Simulation summary

## YIrPtSi2 [P4/nmm]
r2SCAN results
average volume per atom: 16.8 Å3/atom

## ThTiCl8 [C2]
r2SCAN+rVV10 results
average volume per atom: 28.2 Å3/atom

## Ca2GaSi [Amm2]
r2SCAN results
average volume per atom: 25.0 Å3/atom

## ZrWO5 [Cmcm]
PBE results
average volume per atom: 20.1 Å3/atom

## Rb5Nb4VO15 [P1]
r2SCAN+rVV10 results
average volume per atom: 15.4 Å3/atom

## La5Y4Mg11 [P4/mmm], no spin
r2SCAN results
average volume per atom: 28.7 Å3/atom

## Cs2CoO3 [C2]
r2SCAN+U results
average volume per atom: 24.5 Å3/atom

## CoP (cobalt monophosphide) [Pnma]
r2SCAN results
average volume per atom: 11.3 Å3/atom
expt.: volume 11.66 Å³/atom (diffraction)

## BaMn2H6 [P6/mmm]
r2SCAN results
average volume per atom: 11.4 Å3/atom

## NaLiMn2O5 [P-1]
r2SCAN+U results
average volume per atom: 10.4 Å3/atom

## LiSrGaAs2 [P2/m]
r2SCAN results
average volume per atom: 22.9 Å3/atom

## LaTiAsO6 [P312]
r2SCAN results
average volume per atom: 12.7 Å3/atom

## NaY2NbO6 [R3]
r2SCANh results
average volume per atom: 13.4 Å3/atom

## CaCuO2Br [Cmcm]
r2SCAN+rVV10 results
average volume per atom: 16.9 Å3/atom

## Sr2ZnN2 [I4/mmm]
r2SCAN+rVV10 results
average volume per atom: 18.7 Å3/atom
expt.: volume 19.24 Å³/atom (diffraction)

## GdCoB4 [Pbam]
r2SCAN results
average volume per atom: 9.7 Å3/atom

## B9P11 [Pm]
r2SCAN+rVV10 results
average volume per atom: 13.2 Å3/atom

## FeO (iron monoxide) [P42/mmc]
r2SCAN+U results
average volume per atom: 12.2 Å3/atom
expt.: FeO (R-3m): volume 10.04 Å³/atom (12 K, diffraction)

## Dy2S3 [R-3c]
r2SCAN results
average volume per atom: 25.2 Å3/atom
expt.: Dy2S3 (Pnma): volume 21.38 Å³/atom (diffraction)

## CeSnPN [R-3m]
r2SCAN+rVV10 results
average volume per atom: 21.1 Å3/atom

## BaPt4Ga [Cmmm]
r2SCAN results
average volume per atom: 19.3 Å3/atom

## TiTa2Os2 [R-3m]
PBE results
average volume per atom: 16.1 Å3/atom

## Fe4AlSi8 [P4/mmm]
r2SCAN results
average volume per atom: 12.8 Å3/atom

## Ti4N5 [C2/m]
r2SCAN results
average volume per atom: 10.3 Å3/atom

## SrCdZn [P-6m2]
r2SCAN results
average volume per atom: 27.5 Å3/atom

## MoIBr2 [Cmcm]
r2SCAN+U+rVV10 results
average volume per atom: 32.8 Å3/atom

## Cr3RhN [Pm-3m]
r2SCAN results
average volume per atom: 12.1 Å3/atom

## Cs2SbCl6 [P4/mmm]
r2SCAN results
average volume per atom: 32.3 Å3/atom

## CoS [F-43m], no spin
r2SCAN results
average volume per atom: 14.9 Å3/atom
expt.: CoS (P63/mmc): volume 12.66 Å³/atom (diffraction)

## LuAgMg3S5 [Cm]
HSEsol results
average volume per atom: 18.5 Å3/atom

## Mo2NH [I41/amd]
r2SCAN results
average volume per atom: 9.4 Å3/atom

## V5C4 [I4/m]
PBEsol results
average volume per atom: 9.6 Å3/atom